DFT results

formula  space group  system  functional  result  expt.
tetragonal PbSnO3  P4mm  -  PBE  computed band gap 0.88 eV  PbSnO3 (Fd-3m): band gap 2.8 eV (powder, UV-vis diffuse reflectance)
tetragonal Ti3NbN4  P4/mmm  ε_[110] = -1.2%, uniaxial  PBE  atomic volume 9.9 Å³/atom  -